## diniobium pentoxide in Pmm2
DFT (PBEsol) results
density: 5.157 g/cm³
mean distance to the nearest neighbour: 1.907 Å
lattice constant a: 3.795 Å
lattice constant b: 7.301 Å
lattice constant c: 6.178 Å
mean distance from the Nb site to its first shell of neighbours: 1.991 Å
experiment: Nb2O5 (phase not stated): density = 4.6 g/cm³ (given as specific gravity)

## β-quartz germanium(IV) oxide in P6₂22
rigid-ion Morse (force field) results
volume: 17.1 Å³/atom
experiment: GeO2 (P42/mnm): volume = 9.22 Å³/atom (diffraction)

## ordered In₀.₂₅Ga₀.₇₅Se₀.₇₅S₀.₂₅ in P3m1, P = 4 GPa
PET-OMat-S+D3(BJ) (machine-learned potential) results
remark: without LO-TO splitting
top optical phonon: 331 cm-1

## CdCl2-type nickelous chloride in R-3m
mBJ results
remark: doubtful
mean electron mass: 2.62 m_e

## TiCoSi in P-62m
DFT (PBEsol) results
volume: 12.6 Å³/atom

## Ti₃IrSi₄ in Pm, uniaxially strained by -0.75% along [100]
r2SCAN+D3(BJ)-ATM results
density of states within about 0.2 eV of the Fermi level: 0.505 states/eV per atom
energy relative to the unstrained cell: 0.637 meV/atom
uniaxial stress, positive in tension: -1.803 GPa

## ZrCo6Ge3Si3 in P-6m2, at 1.5 GPa
DFT (r2SCAN) results
volume: 12.3 Å³/atom

## zirconium disulphide, two-dimensional structure, +2.4% in-plane uniaxial strain perpendicular to the shortest lattice vector
DFT (PBEsol) results
electron affinity: 5.31 eV

## K2CdF2Cl2 in I4/mmm
DFT (PBEsol) results
energy of formation: -2.00 eV/atom

## NaHSeO4 in P21/c, +1.2% uniaxial strain along [001]
SevenNet-0+D3(BJ) (machine-learned potential) results
energy relative to the unstrained cell: 0.175 meV/atom
uniaxial stress, positive in tension: 0.368 GPa

## NiFe in Pm-3m
DFT (PBE) results
lattice constant a: 2.853 Å
density: 8.192 g/cm³
mean distance to the nearest neighbour: 2.471 Å
experiment: NiFe (tetrataenite, P4/mmm): density = 8.275 g/cm³ (calculated from cell)

## Al₄As₂NSb in Pm
PET-OMat-S (machine-learned potential) results
volume: 20.8 Å³/atom

## ordered Ga₀.₂Al₀.₈P in Imm2, uniaxially strained by +0.5% along [010]
DFT (r2SCAN) results
volume: 20.6 Å³/atom

## NaSbBr4, sheet, on the lattice of AgSbBr4
DFT (LDA) results
mean electron mass: 0.42 m_e

## AuGaBr4 in C2/m
PBE+D3(BJ) results
remark: doubtful
mean distance to the nearest neighbour: 2.387 Å

## ordered NiSi₀.₇₅Ge₀.₂₅ in Pm, uniaxially strained by +2% along [100]
DFT (PBE) results
longest distance from Si to its first shell of neighbours: 2.749 Å
mean transverse strain: -0.669 %